Calculated properties

[GFN1-xTB (tight binding)] ZrMo3S8 (space group P-6m2), W substituting for Mo (site 2 of 2), 1 in 9: near-Fermi-level density of states (DOS, window half-width ≈ 0.4 eV) = 0.109 states/eV per atom
[HSE06 hybrid DFT] Ta9ReSi17 (space group C2, no. 5): near-Fermi-level density of states (DOS, window half-width ≈ 0.4 eV) = 0.288 states/eV per atom
[HSE06 hybrid DFT] NbRuCu (space group I4mm, no. 107), Hf on the Nb site, 1 out of 9: near-Fermi-level density of states (DOS, window half-width ≈ 0.4 eV) = 0.169 states/eV per atom
[AM05] Pd2Si (space group P31m, no. 157), Li on the Si site (site 2 of 2), 1 out of 9: near-Fermi-level density of states (DOS, window half-width ≈ 0.4 eV) = 0.321 states/eV per atom
[HISS] CaSnN2 (space group I-42d, no. 122), P on the N site, 1 out of 16: calculated largest gap near E_F = 2.882 eV, calculated energy gap between occupied and unoccupied states = 2.882 eV; vs measured: undoped CaSnN2 (R-3m): band gap = 2.3 eV (UV-vis diffuse reflectance)
[DFT (PBEsol)] NbW6Mo (space group Cmmm), Hf substituting for Nb, 1 in 4: ΔE_sub = 0.28 eV
[PBEsol+DMFT] CrAsSe (space group P2_13, no. 198), (001) facet, t_film = 9.0 Å: max. long-lived d moment (PM state) = 3.428 Bohr magnetons, instantaneous d-shell moment (maximum over sites) = 3.634 Bohr magnetons
[MS0] Y3RuIn3Ge2 (space group P-62m, no. 189), (10-10) facet, t_film = 6.3 Å: near-Fermi-level density of states (DOS, window half-width ≈ 0.2 eV) = 0.525 states/eV per atom
[HISS] Hf2Cu2Ga (space group P4/mbm, no. 127), (101) facet, t_film = 13.2 Å: near-Fermi-level density of states (DOS, window half-width ≈ 0.2 eV) = 0.449 states/eV per atom
[HSE06 hybrid DFT] BeZnTe2 (space group Pmc2_1, no. 26), (010) facet, t_film = 7.1 Å: E_vac − E_VBM = 5.67 eV
[HISS] ordered TiPdIn0.5Ga0.5 (space group P-6m2, no. 187), neutral Ga vacancy defect, calculated in a cell of 36 atoms: near-Fermi-level density of states (DOS, window half-width ≈ 0.4 eV) = 0.490 states/eV per atom
[r2SCAN meta-GGA] ZnSiSb2 (space group I-42d): heat of formation = -0.02 eV per atom
[HSE06 hybrid DFT] ordered Mg0.25Hg0.75Se0.25Te0.75 (space group R3m, no. 160), S on the Te site (next to 1 Hg and 3 Mg), 1 out of 12 (remark: doubtful: it includes the strain energy of another functional's geometry): ΔE_sub = -0.52 eV
[DFT (PBEsol)] ordered In0.2Ga0.8As0.4Sb0.6 (space group R3m, no. 160), (11-20) facet, t_film = 6.4 Å: specific surface energy = 0.58 J/m²
[DFT (PBEsol)] Ba2AgAuAs2 (space group P-6m2, no. 187), neutral Ag vacancy defect, calculated in a cell of 24 atoms: near-Fermi-level density of states (DOS, window half-width ≈ 0.4 eV) = 0.226 states/eV per atom
[BEEF-vdW] Hf3TaS2Se6 (space group P2/m, no. 10), sheet, number of layers: 1 (remark: doubtful): near-Fermi-level density of states (DOS, window half-width ≈ 0.2 eV) = 0.386 states/eV per atom
[r2SCAN+D3(BJ)] Sn3Pt2S10 (space group C2/m, no. 12), sheet, number of layers: 1: reciprocal of the direction-averaged inverse hole effective mass = 0.582 m_e
[DFT (PBEsol)] MnP-type ZrTe: a = 7.332 Å, cell parameter along the b axis = 3.734 Å, c = 6.936 Å, volumetric mass density = 7.656 g/cm3, average distance from each atom to its closest neighbor = 2.855 Å, average nearest-neighbor distance around Te (CN = 6) = 2.936 Å; vs measured: a = 7.391, b = 3.772, c = 6.943 Å (293 K, diffraction, on the paper's own axes)
[HSE06 hybrid DFT] CeIrSb (space group Pnma), neutral Ce vacancy, 24-atom cell, from the pure elements (remark: doubtful: it includes the strain energy of another functional's geometry): energy of formation = 4.27 eV
[HSE06 hybrid DFT] VTaC2 (space group P3, no. 143), Mo on the Ta site (site 3 of 3), 1 out of 9 (remark: doubtful: it includes the strain energy of another functional's geometry): ΔE_sub = 0.62 eV
[AM05] La2Pt3PdSn2 (space group P3m1), (11-20) surface, 4.6 Å film (remark: doubtful: it includes the strain energy of another functional's geometry): specific surface energy = 1.15 J/m²
[SevenNet-l3i5 (machine-learned potential)] CsLiCdTe2 (space group I-4m2, no. 119), Rb on the Cs site, 1 out of 9: ΔE_sub = 0.11 eV
[AM05] Sn4Si4CGe7 (space group Cm, no. 8), Ga on the Sn site (site 3 of 4), x_Ga = 12.5%: calculated energy gap between occupied and unoccupied states = 0.000 eV
[r2SCAN+SOC] LaAu2ZnAl2 (space group P-3m1, no. 164), (11-20) facet, t_film = 6.6 Å (remark: doubtful: it includes the strain energy of another functional's geometry): specific surface energy = 1.14 J/m²
[HSE06 hybrid DFT] CdZn2STe2 (space group I-4m2, no. 119), (100) facet, t_film = 6.3 Å: calculated E_gap = 1.94 eV
[HSE03] Sc2CrC2 (space group C2/m, no. 12), (001) facet, t_film = 11.0 Å: E_vac − E_F = 3.19 eV
[DFT (PBEsol)] Mg4ZnS4Se (space group Cm): electron effective mass m* = 0.20 m_e
[r2SCAN meta-GGA] HfNbCN (space group P3m1, no. 156): heat of formation = -1.21 eV per atom
[PET-MAD-S 1.6 (machine-learned potential)] BaSr2Mg2In2 (space group R-3m, no. 166): VRH shear modulus G = 16.20 GPa, Young's modulus (Voigt–Reuss–Hill average) = 39.19 GPa, elastic stiffness constant C11 = 54.09 GPa, elastic stiffness constant C12 = 14.87 GPa, elastic stiffness constant C13 = 13.02 GPa, elastic stiffness constant C33 = 25.81 GPa
[HSE06 hybrid DFT] Zr7C2N5 (space group P-1), neutral Zr vacancy (next to 3 C and 3 N), 28-atom cell: near-Fermi-level density of states (DOS, window half-width ≈ 0.4 eV) = 0.186 states/eV per atom
[DFT (PBEsol)] Nb6VPt (space group I4/mmm, no. 139), (100) facet, t_film = 9.1 Å: specific surface energy = 2.39 J/m²
[PET-OMat-S (machine-learned potential)] ScVIr6 (space group P4/mmm, no. 123): energy relative to the composition-weighted average of VIr3 and ScIr3 in their Pm-3m forms = -10.29 meV atom⁻¹